* CaLaV2O6 (P21): PBE+U atomic volume 11.9 Å³/atom
* Hf2CoNi2Si4 (Imm2): r2SCAN atomic volume 15.3 Å³/atom
* tiemannite (mercuric selenide), -1.2% biaxial strain in the (111) plane: PBE atomic volume 30.2 Å³/atom [experiment: unstrained HgSe (F-43m): volume 28.15 Å³/atom (diffraction)]
* Ga5AlSb6 (Cm): SevenNet-0 (machine-learned potential) atomic volume 30.1 Å³/atom
* Ba2TiSnO6 (Fm-3m): PBEsol atomic volume 13.3 Å³/atom
* cubic indium(III) arsenide (F-43m), -0.8% biaxial strain in the (001) plane: PBE atomic volume 29.4 Å³/atom [experiment: unstrained InAs (F-43m): volume 27.79 Å³/atom (diffraction)]
* ordered W<sub>0.75</sub>Mo<sub>0.25</sub>O<sub>3</sub> (Amm2), +1.2% uniaxial strain along [010]: r2SCAN atomic volume 14.1 Å³/atom
* ordered TaW<sub>0.5</sub>Mo<sub>0.5</sub>P<sub>2</sub> (Pmm2): PBEsol atomic volume 14.8 Å³/atom